Computed values

| crystal | symmetry | experiment | theory | remark | result |
|---|---|---|---|---|---|
| AlB2-type TbB2 | - | a = 3.29, c = 3.878 Å (AlB2 type) | rVV10 | - | cell parameter a 3.308 Å; lattice parameter c 3.936 Å |
| half-Heusler HfPdSn | F-43m | a = 6.299 Å (diffraction) | r2SCAN0 | - | cell parameter a 6.296 Å |
| rutile-type FeF2 | - | a = 4.67, c = 3.3 Å (rutile type) | optB88-vdW | - | cell parameter a 4.678 Å; lattice parameter c 3.347 Å |
| Mn2Al3Si3O11(OH)3 | P2_1/m | - | optB86b-vdW | - | cell parameter a 8.672 Å; b lattice parameter 5.773 Å; lattice parameter c 9.698 Å; β 109.09 deg |
| EuIrGe3 | I4mm | a = 4.43, c = 10.041 Å (tetragonal BaNiSn3-type, powder XRD) | r2SCAN0 | - | cell parameter a 4.431 Å; lattice parameter c 9.989 Å |
| beta-AgI | P63mc | a = 4.58, c = 7.49 Å (wurtzite, 93 K) | BLYP | - | cell parameter a 4.816 Å; lattice parameter c 7.894 Å |
| B1 RbBr | - | a = 6.85 Å | HSEsol | - | cell parameter a 6.843 Å |
| fluorite-type BaF2 | - | a = 6.184 Å (single crystal) | r2SCAN-L | - | cell parameter a 6.187 Å |
| LiZnN | F-43m | a = 4.877 Å (fluorite type) | hybrid DFT (HSE06) | - | cell parameter a 4.867 Å |
| 1T-VSe2 | P-3m1 | a = 3.36, c = 6.13 Å (CdI2 type (C6)) | DFT (r2SCAN) | - | cell parameter a 3.421 Å; lattice parameter c 6.389 Å |
| CsInCl3 | I4/m | - | DFT (PBEsol) | - | cell parameter a 16.862 Å; lattice parameter c 10.942 Å |
| WOF4 | P-1 | - | r2SCAN+D3 | D3 may have made this false | cell parameter a 4.985 Å; b lattice parameter 8.556 Å; lattice parameter c 8.578 Å; angle between the b and c axes 112.52 deg; β 93.97 deg; γ 94.15 deg |
| Tl4PbTe3 | I4/mcm | a = 8.856 Å (tetragonal) | DFT (r2SCAN) | - | cell parameter a 8.957 Å; lattice parameter c 13.320 Å |
| FeSO4 | Pnma | a = 8.704, b = 6.801, c = 4.787 Å (293 K, diffraction, on the paper's own axes) | r2SCAN+D3 | D3 may have made this false | cell parameter a 8.701 Å; b lattice parameter 6.733 Å; lattice parameter c 4.770 Å |
| cubic La2O3 | Ia-3 | a = 11.38 Å (bixbyite type) | r2SCAN+D3 | - | cell parameter a 11.347 Å |
| SiB6 | Pm-3m | a = 4.13 Å (diffraction) | r2SCANh | - | cell parameter a 4.122 Å |
| kieserite-type FeSO4·H2O | - | a = 7.04, b = 7.576, c = 7.745 Å (single crystal, 113 K, single-crystal XRD, on the paper's own axes) | RPBE | - | cell parameter a 7.107 Å; b lattice parameter 7.964 Å; lattice parameter c 7.941 Å; β 114.38 deg |
| cubic FeGe | - | a = 4.699 Å (cubic B20, 295 K, powder X-ray diffraction) | r2SCAN+D3 | - | cell parameter a 4.653 Å |
| orthorhombic HoCoO3 | - | a = 5.416, b = 7.375, c = 5.144 Å (diffraction, on the paper's own axes) | r2SCAN+rVV10 | - | cell parameter a 5.399 Å; b lattice parameter 7.300 Å; lattice parameter c 5.071 Å |
| SbSeI | Pnma | a = 8.708, b = 4.131, c = 10.422 Å (on the paper's own axes) | BLYP | it relaxed far from the starting structure | cell parameter a 11.148 Å; b lattice parameter 4.356 Å; lattice parameter c 13.399 Å |
| layered LiVO2 | R-3m | a = 2.841, c = 14.75 Å (layered) | MS2 | - | cell parameter a 2.903 Å; lattice parameter c 14.488 Å |
| magnesite (MgCO3) | R-3c | a = 4.633, c = 15.016 Å (magnesite) | DFT (PBEsol) | - | cell parameter a 4.650 Å; lattice parameter c 14.946 Å |
| fcc Pd | - | a = 3.89 Å (fcc, 298 K) | MS2 | - | cell parameter a 3.885 Å |
| Cs2CuCl4 | Pnma | a = 9.769, b = 7.607, c = 12.381 Å (diffraction, on the paper's own axes) | BLYP | - | cell parameter a 10.331 Å; b lattice parameter 8.036 Å; lattice parameter c 12.867 Å |
| CoSb3 skutterudite | - | a = 9.039 Å | PBE+U | - | cell parameter a 9.112 Å |
| Na2In2GeSe6 | Cc | - | r2SCAN0 | - | cell parameter a 12.676 Å; b lattice parameter 8.250 Å; lattice parameter c 12.885 Å; β 108.44 deg |
| CoP3 | Im-3 | a = 7.707 Å | PBE+D3 | - | cell parameter a 7.640 Å |
| La4InSbS9 | P4_12_12 | a = 10.273, c = 28.312 Å (293 K, diffraction) | r2SCAN+D3 | - | cell parameter a 10.278 Å; lattice parameter c 28.283 Å |
| MgNb2O6 | Pbcn | a = 14.188, b = 5.7, c = 5.033 Å (diffraction, on the paper's own axes) | revPBE+D3 | - | cell parameter a 14.216 Å; b lattice parameter 5.733 Å; lattice parameter c 5.033 Å |
| σ-Ta2Al | P42/mnm | a = 9.828, c = 5.232 Å (Nb2Al type) | DFT (PBE) | - | cell parameter a 9.944 Å; lattice parameter c 5.216 Å |
| Rb3Sb2Br9 | P-3m1 | a = 7.939, c = 9.718 Å (diffraction) | DFT (PBEsol) | - | cell parameter a 7.759 Å; lattice parameter c 9.589 Å |
| orthorhombic Cd2SnO4 | - | a = 5.546, b = 9.888, c = 3.193 Å (diffraction, on the paper's own axes) | vdW-DF-cx | - | cell parameter a 5.594 Å; b lattice parameter 9.914 Å; lattice parameter c 3.204 Å |